First-principles data

Compound, Space group, Case, observed, Theory, Remark, Result
B4 ZnO, -, +0.5% uniaxial strain along [0001], "unstrained ZnO (P63mc): volume = 11.90 Å³/atom (293 K, diffraction)", Tersoff (force field), -, cell volume per atom 11.8 Å3/atom
ordered Ge0.5Si0.5N, "R3m, No. 160", -, -, PBE+D3(BJ), without LO-TO splitting, ω_max(Γ) 903 1/cm
NaCl-type BAs, -, -, -, PET-OMAD-S (machine-learned potential), -, total energy per atom referenced to the zinc-blende (B3) structure 810.4 meV atom⁻¹
wurtzite MgTe, -, at 6 GPa, -, DFT-PBE, -, volume change -12.55 %